Within revPBE+D3, K2S (space group Fm-3m) is found to have a unit-cell parameter a of 7.361 Å. Measurements on it find a = 7.39 Å (fluorite, X-ray diffraction).

Bi3FeMo2O12 (space group #15) was studied in r2SCAN+rVV10, where its unit-cell parameter a equals 16.856 Å, its unit-cell edge length b equals 11.567 Å, its length of lattice vector c equals 5.256 Å and its angle β between lattice vectors a and c equals 107.52 deg.

naquite (FeSi) was studied in r2SCAN+D3, where its shear modulus (isotropic average) equals 175 GPa, its Young's modulus of a randomly oriented polycrystal equals 428 GPa, its Poisson's ratio (polycrystalline average) equals 0.219, its elastic stiffness c11 equals 468 GPa, its elastic stiffness c12 equals 147 GPa and its elastic stiffness c13 equals 147 GPa. Measurements on it find a shear modulus of 116.5 GPa (ultrasonic interferometry with synchrotron X-rays), a Young's modulus of 310 GPa, a C11 of 316.7 GPa (single crystal, 300 K) and a C12 of 113 GPa (single crystal, 300 K).

hexagonal Pr2O3 was studied in SCAN, where its unit-cell parameter a equals 3.879 Å and its length of lattice vector c equals 6.060 Å. Experimentally, it has a = 3.851, c = 5.996 Å (hexagonal La2O3 type).

Cd4As2Br3 (space group Pa-3) was studied in rVV10, where its ΔEf equals -0.5 eV atom⁻¹.

rock-salt EuTe was studied in r2SCAN0, where its ΔEf equals -2.1 eV atom⁻¹. In the lab, it shows a formation enthalpy of -389.9 kJ/mol.

Zr2Ag (space group #139) was studied in PBEsol, where its ΔEf equals -0.1 eV atom⁻¹.

Within r2SCAN+rVV10, UB2 (space group #191) is found to have an E_coh of 6.80 eV atom⁻¹. As measured, it has a cohesive energy of 430.3 kcal/mol (derived from formation enthalpy at 298 K).

FeGe2 (space group I4/mcm) (on the r2SCAN structure) was studied in RPA, where its E_coh equals 3.96 eV atom⁻¹.

Within revPBE, beta-FeSe (space group #129) is found to have a ΔEf of -0.3 eV atom⁻¹. In experiments on it, the formation enthalpy is -75.3 kJ/mol (298 K).

Within vdW-DF-cx, Tl3TaS4 (space group I-43m) is found to have a theoretical Eg (direct) of 2.47 eV. Experiment gives it a band gap of 2.6 eV.

1T-VSe2 (space group #164) was studied in revPBE (remark: without LO-TO splitting), where its ω_max(Γ) equals 327 cm⁻¹.